DFT results

Formula, Symmetry, System, expt., Functional, Remark, Volume [Å3/atom]
ordered Hg0.2Mg0.8S, I-4, -, -, DFT (PBEsol), -, 23.0
Sc3In, Pm-3m, -, Sc3In (P63/mmc): volume = 23.13 Å³/atom (diffraction), MACE-MPA-0 (machine-learned potential), -, 23.5
1T''-VTe2, C2/m, -, -, rev-vdW-DF2, -, 24.2
1T-NbSe2, P-3m1, +1.2% uniaxial strain along [11-20], unstrained NbSe2 (P-6m2): volume = 21.56 Å³/atom (diffraction), DFT-LDA, -, 20.5
NaBa2O6Cl, Fm-3m, -, -, rSCAN, -, 12.9
α-PbO2-type SnO2, Pbcn, -4.5% biaxial strain in the (100) plane, unstrained SnO2 (P42/mnm): volume = 11.91 Å³/atom (diffraction), SOGGA, -, 11.4
C10H6O2, P-1, -, -, r2SCAN+D3(BJ), -, 9.7
Y3PdNiCuSi3, P-6, -2.4% biaxial strain in the (0001) plane, -, r2SCAN meta-GGA, -, 17.2
PtAg, R-3m, +0.5% biaxial strain in the (0001) plane, -, DFT (PBEsol), -, 15.7
Sc4Ir3, R-3m, -1% uniaxial strain along [11-20], -, HSE06 hybrid DFT, -, 18.5
ScBiO3, Cc, +1.5% uniaxial strain along [001], unstrained ScBiO3 (C2): volume = 13.73 Å³/atom (diffraction), MACE-MPA-0+D3(BJ) (machine-learned potential), -, 13.9
Ge2Si3C7, Amm2, at 1 GPa, -, rev-vdW-DF2, -, 13.0
dimorphite (As4S3), -, at 2 GPa, As4S3 (Pnma) at ambient pressure: volume = 26.08 Å³/atom (diffraction), CHGNet 0.3.0+D3(BJ) (machine-learned potential), doubtful: it relaxed to a cell whose proportions differ from the given one's by over 8%, 20.0
half-Heusler TiPtGe, -, +0.75% uniaxial strain along [110], -, DFT-LDA, -, 17.1
tetragonal PbWO4, -, +1% uniaxial strain along [001], unstrained PbWO4 (I41/a): volume = 14.89 Å³/atom (diffraction), r2SCAN meta-GGA, -, 15.2
CO2, Pbcn, at 4 GPa, "CO2 (Pa-3) at ambient pressure: volume = 14.82 Å³/atom (150 K, diffraction)", MACE-MPA-0+D3(BJ) (machine-learned potential), -, 13.0